Computed values

PBE run on Nb2AlC MAX phase (No. 194) finished: a-axis length = 3.118 Å, unit-cell parameter c = 13.94 Å [experimental value: a = 3.1, c = 13.8 Å (MAX phase)]
PBE run on Si3CGe2 (No. 156), neutral Cu_i, supercell size: 24 atoms, reference: pure elements (remark: doubtful: it includes the strain energy of another functional's geometry) finished: E_f = 1.31 eV
MACE-MPA-0 (machine-learned potential) run on GaAlNP (No. 6), Ge_N (next to 3 Al and 1 Ga), 1 in every 8 substituted finished: energy of substitution = 2.28 eV
AM05 run on 2H-AuAlO2(11-20) (No. 194), film thickness 4.4 Å finished: electron affinity χ = 4.16 eV
PBEsol run on palladium silicide (No. 62) finished: density of states N(E) averaged over approximately E_F ± 0.4 eV = 0.188 states/eV per atom
PBEsol run on PbSiGe2(11-20) (No. 160), film thickness 10.4 Å finished: average nearest-neighbour interatomic distance = 2.488 Å, slab thickness between the outermost nuclei = 9.543 Å, shortest interatomic distance = 2.408 Å
SCAN run on SnO2 (P3221) finished: calculated E_gap = 2.18 eV [experimental value: SnO2 (rutile, P42/mnm): band gap = 3.8 eV (powder, UV-vis-NIR diffuse reflectance)]
HSEsol run on K2O6BrCl (No. 160), neutral V_Cl, 70-atom host supercell finished: calculated gap between the highest occupied and lowest unoccupied levels = 3.380 eV, cell spin magnetic moment = 1 μ_B, maximum site-projected spin moment = 0.378 μ_B
PBE+D4 run on Cd4SeS3 (No. 215) finished: aggregate shear-wave velocity V_S = 1.739 km s⁻¹, elastic Debye temperature θ_D = 196.2 K
PBE run on CeCu2SiGe (No. 107) finished: density of states N(E) averaged over approximately E_F ± 0.4 eV = 1.125 states/eV per atom, spin polarisation near the Fermi level = 51.92 %, maximum site-projected spin moment = 0.533 μ_B
rev-vdW-DF2 run on Mo2SSe3 (P3m1), As substituting for Se (site 2 of 3), 1 in 12 finished: calculated max. energy gap near E_F = 0.590 eV, calculated gap between the highest occupied and lowest unoccupied levels = 0.000 eV
PBE run on WCrAl10 (No. 149) finished: a-axis length = 4.875 Å, unit-cell parameter c = 8.816 Å
PW91 run on ω-titanium(11-20), film thickness 11.3 Å finished: workfunction = 3.75 eV [experimental value: Ti (P63/mmc): work function = 4.1 eV (polycrystal, preferred literature value)]
HSE03 run on germanium(111), 10.0 Å film with H-terminated surfaces finished: ionization energy = 4.76 eV
PBEsol run on barium iron niobate (No. 123), neutral V_O (next to 1 Fe and 1 Nb), supercell size: 30 atoms, reference: pure elements (remark: not the ground state) finished: E_f = 3.93 eV
PBE+D3(BJ) run on tetradymite (Bi2Te2S), 2D form, number of layers: 2 finished: ionization energy = 5.08 eV
HSEsol run on copper aluminum ditelluride (No. 122) finished: calculated max. energy gap near E_F = 2.048 eV, calculated gap between the highest occupied and lowest unoccupied levels = 2.048 eV [experimental value: band gap = 2.06 eV]
r²SCAN run on anatase hafnia(001), film thickness 5.3 Å finished: ionization energy = 6.12 eV
PBE run on hcp silver(11-20) (No. 194), film thickness 7.3 Å finished: workfunction = 4.28 eV [experimental value: Ag (fcc, Fm-3m): work function = 4.3 eV]
PBE0@PBE run on CdPb3O4 (No. 99), 2D form, thickness 1 layer (remark: doubtful) finished: ionization energy = 5.49 eV
PBEsol run on W3GeSi5 (Cm), (010) surface, 4.6 Å film finished: γ_surf = 2.32 J/m2
PBE run on L10 NiFe (P4/mmm), (101) surface, 8.2 Å film finished: density of states N(E) averaged over approximately E_F ± 0.2 eV = 0.924 states/eV per atom, spin polarisation near the Fermi level = -64.90 %, maximum site-projected spin moment = 2.828 μ_B
PBE run on LaYAl2O6 (No. 155), neutral Al_Y, supercell size: 40 atoms, reference: pure elements (remark: doubtful: it includes the strain energy of another functional's geometry) finished: E_f = 4.01 eV
Stillinger-Weber (force field) run on Cd2HgSSe2 (No. 44) (remark: without LO-TO splitting) finished: highest Γ-point phonon frequency = 353 cm^-1
PET-OMat-S (machine-learned potential) run on WAl12 (No. 204) finished: ΔH_f = -0.09 eV per atom
PBEsol run on TaMoSe4, 2D form finished: density of states N(E) averaged over approximately E_F ± 0.4 eV = 0.560 states/eV per atom
SCAN run on HgZn3Se2Te2 (No. 25), neutral V_Zn (site 3 of 3), 32-atom host supercell finished: calculated max. energy gap near E_F = 0.576 eV, calculated gap between the highest occupied and lowest unoccupied levels = 0.000 eV
LDA run on hexagonal antiperovskite LiBa3N finished: density of states N(E) averaged over approximately E_F ± 0.4 eV = 0.836 states/eV per atom
PBEsol0 run on γ-lithium metaborate finished: calculated max. energy gap near E_F = 9.794 eV, calculated gap between the highest occupied and lowest unoccupied levels = 9.794 eV [experimental value: LiBO2 (P21/c): optical gap = 7.56 eV (vacuum-UV transmission cutoff)]
r2SCAN+D3(BJ) run on InTeI (P21/c), sheet, 1 layer finished: cleavage energy E_cl = 0.20 J/m2
revPBE run on NbAlMo(11-20) (No. 156), film thickness 4.5 Å finished: density of states N(E) averaged over approximately E_F ± 0.2 eV = 1.086 states/eV per atom
PET-MAD-S 1.6 (machine-learned potential) run on Zr3HfSe8, Br_Se (site 2 of 6) in a sheet, 1 in every 24 substituted finished: energy of substitution = -0.21 eV